Computed values

Cd1 Mg2 O4 Zn1 (P3m1)
functional: HSE06
mean electron effective mass: 0.35 electron masses

Co4 Ga2 Mg1 Ta1 (P4/mmm), +2.25% axial strain along [110] at fixed cross-section
functional: PBEsol
density of states within about 0.2 eV of the Fermi level: 0.629 states/eV per atom
spin polarisation near the Fermi level: 39.32 %
largest spin moment on one atom: 0.304 μB
energy relative to the unstrained cell: 4.078 meV/atom
uniaxial stress, positive in tension: 5.020 GPa

Cr1 Rb1 Se4 Sn1 (P1), ordered P1 structure with 67% unlike-atom pairs
functional: optB88-vdW
net magnetic moment: 0.43 μB per atom

Ca2 Ir1 O4 (I4/mmm)
functional: PBEsol
volume: 12.5 Å³ per atom
lab value: Ca2 Ir1 O4 (P-62m): volume = 11.70 Å³/atom (diffraction)

Mo1 S4 Se2 Ti2 (P3m1)
functional: OFR2
remark: doubtful: it includes the strain energy of another functional's geometry
formation energy: -1.12 eV per atom

Hg1 Mn1 Te2 (R3̄m), ferromagnetic alignment
functional: HSE06
computed band gap: 0.00 eV

Cd1 Cs4 Pb2 Zn1 (C2/m)
functional: r2SCAN
volume: 46.8 Å³ per atom

In1 Ni2 (Fd3̄m)
functional: M06-SX
density of states within about 0.2 eV of the Fermi level: 0.453 states/eV per atom

Ca2OSe (P4/nmm)
functional: PBEsol
computed band gap: 2.34 eV

Ge3 Nb2 Zr2 (C2/m), biaxial ε∥ = +0.75%, (001) plane
functional: r2SCAN
longest distance from Ge to its first shell of neighbours: 2.996 Å
strain normal to the (001) plane: -0.465 %

Co2 Cr1 Ge1 (Fm3̄m), biaxial ε∥ = -4.5%, (110) plane
functional: PBEsol+DMFT
computed band gap: 0.00 eV

Sc1 Se3 (Cmcm)
functional: r²SCAN+D3(BJ)
volume: 21.0 Å³ per atom

Ag2 Al1 Ba1 Te4 (I4̄2m), lattice fixed to that of BaAg₂AlSe₄
functional: HISS
density of states within about 0.2 eV of the Fermi level: 0.255 states/eV per atom

Ca3SnO5 (I4/mcm)
functional: PBEsol
hole mass (harmonic mean over directions): 1.889 m_e

TaMnIr2 (P4/mmm), spins up-up-down
functional: r2SCAN
remark: doubtful
energy relative to the parallel start: 29.07 meV per Mn atom

Pd1 Sn3 Sr1 (I4mm)
functional: LDA
computed band gap: 0.00 eV

Mg1 S2 Sn1 (P4/nmm)
functional: N12-SX
computed smallest direct gap: 1.421 eV
median energy of the optical transitions: 4.432 eV

Cr1 Fe2 S4 (Cm)
functional: r2SCAN
remark: doubtful: the cells may be in different spin or electronic states, so their differences needn't come from the stated change
formation energy: -0.61 eV per atom

Cl6 K1 La1 Li2 (R3)
functional: r2SCAN
volume: 24.8 Å³ per atom

Cu1 Na5 O2 Te1 (P4/mmm), under +1.2% shear between [100] and [001]
functional: mTASK
computed band gap: 3.40 eV

Ba1 In6 Zn1 (P4/mmm)
functional: PET-MAD-S 1.6 (machine-learned potential)
remark: without LO-TO splitting
highest zone-center phonon frequency: 179 cm⁻¹

InGaAlAs3 (P3m1)
functional: PET-MAD-S 1.6 (machine-learned potential)
volume: 24.7 Å³ per atom

BeCd5Te6 (P3m1), -2.4% biaxial strain in the (11-20) plane
functional: r2SCAN
strain normal to the (11-20) plane: 2.810 %

Al6 Fe1 Ge2 (P6̄2m)
functional: optPBE-vdW
volume: 16.4 Å³ per atom

Hf2TiIrO8 (C2/m), -4.5% biaxial strain in the (001) plane, other dimensions held
functional: HSE06
net magnetic moment: 0.08 μB per atom

C1 S2 (Pbcn), at 2 GPa
functional: HSE06+BSE
binding energy of the lowest direct exciton: 1.546 eV

α-CO (P2₁3)
functional: HSE06+D3
computed band gap: 8.04 eV

Al3 Ca3 O14 Sn2 Ta1 (P321)
functional: MACE-MPA-0 (machine-learned potential)
shear modulus (Hill average): 29.73 GPa
Young's modulus (Hill average): 80.55 GPa
elastic constant C11: 115.5 GPa
elastic constant C12: 75.95 GPa
elastic constant C13: 67.66 GPa
elastic constant C33: 195.0 GPa

TiS2 (P63/mmc)
functional: HSE06+D3(BJ)
remark: doubtful
computed band gap: 0.50 eV
lab value: TiS2 (C6, P-3m1): optical gap = 0.7 eV (298 K, Ti1+xS2, x near 0)

Ni2CoAl3 (Cmmm)
functional: SevenNet-0 (machine-learned potential)
volume: 11.9 Å³ per atom

Cr4Mn3Ru (Pmmm)
functional: MS-PBEl
volume: 11.3 Å³ per atom

Ti5 W1 (P6/mmm)
functional: r²SCAN+rVV10
density of states within about 0.2 eV of the Fermi level: 0.988 states/eV per atom